Li2GeF6 (space group P321) | TASK | calculated band gap 9.24 eV
Li4Ge5O12 (space group P-1) | DFT-HSE06 | calculated band gap 5.08 eV
1T'-TaTe2 (space group C2/m) | vdW-DF3-opt2 | calculated band gap 0.00 eV [lab value: band gap = 0 eV (metallic, no gap)]
MoS16W7 (space group P-6m2) | HSE06+D3 | calculated band gap 1.26 eV